Computed values

GGA-PBE gives Sn2Au2CuMn3 (space group Amm2) (uniaxial strain ε = +1% along [100]) a volume of 17.0 Å³/atom. PBE+U gives GdNi9Al2 (space group R-3m) a volume of 12.8 Å³/atom. GGA-PBEsol predicts that NiAs-type magnesium telluride (space group P6_3/mmc) ((10-10)-plane biaxial strain: -2%) has a volume of 25.2 Å³/atom. Experiment gives unstrained MgTe (P63mc) a volume of 32.42 Å³/atom (diffraction). GGA-PBE predicts that Co6V3Nb2Ti (space group P6_3mc) has a volume of 13.1 Å³/atom. GGA-PBEsol gives CuAu-ordered Ga2PAs a volume of 21.8 Å³/atom. GGA-PBEsol predicts that Ru9Nb2Ta (space group P-3m1) ((10-10)-plane biaxial strain: -2.4%) has a volume of 13.9 Å³/atom. GGA-PBEsol predicts that Ga4SnSe7 (space group Pc) (uniaxial strain ε = +0.5% along [001]) has a volume of 26.2 Å³/atom. When unstrained Ga4SnSe7 (Pc) is measured, the volume is 26.25 Å³/atom (293 K, diffraction). r²SCAN gives rock-salt cesium fluoride (space group Fm-3m) a volume of 27.2 Å³/atom. Experiment gives it a volume of 27.11 Å³/atom (diffraction). MACE-MPA-0 (machine-learned potential) gives MnCuMg14O16 (space group P4/mmm) ((001)-plane biaxial strain: -0.8%) a volume of 9.7 Å³/atom. Stillinger-Weber (force field) gives 4H-zinc sulfide (space group P6_3mc) a volume of 19.7 Å³/atom. Experimentally, it has a volume of 19.81 Å³/atom (4-layer polytype, diffraction). RPBE+D3 gives PbSnP2 (space group P3m1) a volume of 31.9 Å³/atom. GGA-PBEsol gives GeTiO4 (space group Cmmm) a volume of 9.9 Å³/atom. DFT-LDA predicts that Zr4CN3 (space group Cmmm) has a volume of 11.9 Å³/atom. GGA-PBEsol gives Tl2BiSbTe4 (space group C2/m) a volume of 33.1 Å³/atom. GGA-PBEsol predicts that Fe3MnB4 (space group Pm) ((001)-plane biaxial strain: -1%) has a volume of 7.8 Å³/atom. GGA-PBEsol predicts that Cd3Pb2S4Se (space group Imm2) has a volume of 29.0 Å³/atom.